Simulation summary

| crystal | symmetry | system | measured | functional | remark | result |
|---|---|---|---|---|---|---|
| Na2AlBZrO6 | R3m | - | - | PBE | - | volumetric mass density 3.076 g/cm³; avg. NN distance rNN 1.784 Å; lattice parameter a 5.552 Å; unit-cell edge length c 16.44 Å; mean first-shell distance ⟨R⟩ for the Na site 2.811 Å |
| Ru3ZnN | Pm-3m | - | - | PET-OMat-S (machine-learned potential) | without LO-TO splitting | highest-frequency Γ mode without LO–TO splitting 343 cm^-1 |
| SrAu2ZrSe4 | Imm2 | - | - | PW91 | doubtful: it includes the strain energy of another functional's geometry | ΔHf -0.81 eV/atom |
| MoAg | P4/mmm | -1.2% biaxial strain in the (001) plane | - | r²SCAN+rVV10 | - | calculated energy gap 0.00 eV |
| BaSrTi2O6 | P4/mmm | (100) in-plane biaxial strain of -2.4% | Ba0.5Sr0.5TiO3 (alloy, Pm-3m): optical gap = 3.05 eV (film, spin-coated at 5500 rpm on Si, annealed at 850 C, Tauc plot from reflectance) | revPBE | - | calculated energy gap 1.71 eV |
| CeB6 | Pm-3m | [111] axis strained by +1%, remaining dimensions unchanged | - | SevenNet-l3i5 (machine-learned potential) | - | minimum optical phonon frequency ω_min at the Γ point (imaginary modes negative) 136.1 cm^-1 |
| SrHfO3 | P4/mbm | (110) in-plane biaxial strain of -1.5% | - | PET-OMAD-S (machine-learned potential) | without LO-TO splitting | highest-frequency Γ mode without LO–TO splitting 796 cm^-1 |
| CoNi7Si4 | P-3m1 | - | - | WC | doubtful: it includes the strain energy of another functional's geometry | ΔHf -0.52 eV/atom |
| HfGe2SiO8 | P3m1 | - | - | PBEsol | - | calculated energy gap 3.21 eV |
| YPtMg | P-62m | - | - | PBEsol | - | ΔHf -0.92 eV/atom |
| NaBa2Fe3O6 | Fmmm | - | - | PBE+U | - | magnetic moment 0.00 μB per atom |
| S | P3_221 | - | S (Fddd): volume = 25.52 Å³/atom (diffraction) | PBE+D3(BJ) | doubtful | volume 23.3 Å³/atom |
| Fe2GaO4 | Imma | - | - | PBEsol | - | lattice parameter a 5.723 Å; lattice parameter b 5.967 Å; unit-cell edge length c 8.423 Å; volumetric mass density 5.667 g/cm³; avg. NN distance rNN 1.937 Å; shortest bond length from O to its first coordination sphere 1.880 Å |
| L11 PtCu | - | - | - | PET-OMat-S (machine-learned potential) | - | volume 13.9 Å³/atom |
| Hf3ZrO8 | Pmm2 | +1.2% biaxial strain in the (100) plane | - | PBE | - | directionally averaged hole effective mass (harmonic mean) 1.281 m₀; elastic strain energy 2.285 meV/atom; average in-plane stress (σxx + σyy)/2 (tensile > 0) 2.833 GPa |
| rock-salt InN | Fm-3m | +0.75% uniaxial strain along [001] | - | r2SCAN | - | elastic strain energy 0.405 meV/atom; tension-positive uniaxial stress 1.512 GPa |
| RbYCr2O6 | P4/mmm | - | - | PBE | - | lattice parameter a 3.896 Å; unit-cell edge length c 7.424 Å; volumetric mass density 5.516 g/cm³; avg. NN distance rNN 2.055 Å |
| wurtzite GaAs | P6_3mc | - | GaAs (F-43m): Debye temperature = 344 K (0 K) | PBEsol | - | Debye temperature from elastic wave velocities 331.1 K |
| Sn3S4Se2 | - | 2D form, +1.5% in-plane uniaxial strain perpendicular to the shortest lattice vector, other dimensions fixed | - | PBE+D3 | - | EA 5.22 eV |
| PbGe2SiO8 | Cmmm | - | - | MACE-MPA-0+D3(BJ) (machine-learned potential) | - | bulk elastic modulus 201 GPa |
| In5Sb4As | R3m | - | - | PET-MAD-S 1.6 (machine-learned potential) | - | volume 33.6 Å³/atom |
| 1T-PtS2 | - | (0001) in-plane biaxial strain of -3.6% | unstrained PtS2 (P-3m1): volume = 18.26 Å³/atom (diffraction) | LDA | doubtful: it relaxed to a cell whose proportions differ from the given one's by over 8% | volume 16.6 Å³/atom |
| MnFe2 | Fmmm | applied [001]–[100] shear of +3% | - | PBE | - | density of states within about 0.2 eV of the Fermi energy 1.169 states/eV per atom; mean Fermi velocity ⟨vF⟩ 2.958 10⁵ m/s; near-EF spin polarization 48.79 %; highest spin moment of any atom 2.148 μ_B; elastic strain energy 4.446 meV/atom; shearing stress (τ) 4.173 GPa |
| ScB4N5 | R3m | - | - | WC | - | average electron effective mass 2.80 m₀ |